Hf3Ru2Ni intermetallic in #123 | DFT (r2SCAN) | DOS within ~0.4 eV of E_F: 0.599 states/eV per atom
FeSi-type chromium monosilicide | DFT (r2SCAN) | average volume per atom: 12 Å³ per atom; vs experiment: volume 12.33 Å³/atom (diffraction)
W2MnRu3 intermetallic in #123 | PET-OMat-S (machine-learned potential) (remark: not the ground state) | average volume per atom: 14 Å³ per atom
fluorite zirconium dioxide | DFT (r2SCAN) (remark: without LO-TO splitting) | top zone-centre optical mode: 575 cm^-1; vs experiment: ZrO2 (monoclinic, P21/c): highest zone-centre phonon 753 cm⁻¹ (powder, Raman spectroscopy)
Rb2SnPo2 in Ibam | DFT (r2SCAN) | mass per unit volume: 4.809 g cm⁻³ | nearest-neighbor distance averaged over all atoms: 3.409 Å | a: 8.060 Å | unit-cell parameter b: 15.45 Å | length of lattice vector c: 7.848 Å | ⟨d⟩ from the Sn site to its 4 NNs: 3.168 Å
Sr2HfTiSe6 in P4mm | hybrid DFT (HSE06) | theoretical bandgap energy: 0.0 eV
magnesium scandium hafnium oxide MgSc2HfO6 in #187 | DFT (r2SCAN) | average volume per atom: 12 Å³ per atom
MgAu2Ga in Fm-3m, +2.4% biaxial strain in the (001) plane | DFT (r2SCAN) | average volume per atom: 17 Å³ per atom; vs experiment: unstrained MgAu2Ga (P63/mmc): volume 17.91 Å³/atom (297 K, diffraction)
orthorhombic strontium stannate in #62, +5.4% [001]/[010] shear strain | RS-DDH | theoretical bandgap energy: 4.3 eV; vs experiment: unstrained SrSnO3 (perovskite, Pnma): optical gap 4.06 eV
Ga4B3Sb7 in #146 | MVS | hole effective mass (harmonic mean over directions): 0.175 m_0
C10H20N6NiO8S2 in #2, P = 2 GPa | HSE06+D3(BJ) (remark: doubtful: the cell isn't fully relaxed) | theoretical minimum vertical band gap: 3.755 eV
Co2Al2Sn intermetallic in #164, keeping the Co2Al2Ge lattice | DFT (r2SCAN) | nearest-neighbor distance averaged over all atoms: 2.365 Å | ⟨d⟩ from the Sn site to its 6 NNs: 2.403 Å
HfRhIn5 intermetallic in #123 | hybrid DFT (HSE06) | C33: 152.2 GPa | C44: 31.76 GPa | Poisson's ratio (Hill): 0.325 | longitudinal sound velocity v_l (polycrystalline): 3.906 km s⁻¹ | speed of sound (shear waves, polycrystal): 1.989 km s⁻¹ | Debye temperature from elastic constants: 238.6 K
indium tin telluride InSnTe in #166 | optPBE-vdW | average volume per atom: 38 Å³ per atom
Hf3SSe3Te2 in P3m1 | r2SCAN-L | DOS within ~0.2 eV of E_F: 0.159 states/eV per atom
tantalum vanadium zirconium selenide TaVZr2Se8 in #2 | r2SCAN+rVV10 | net magnetization: 0.2 μB/atom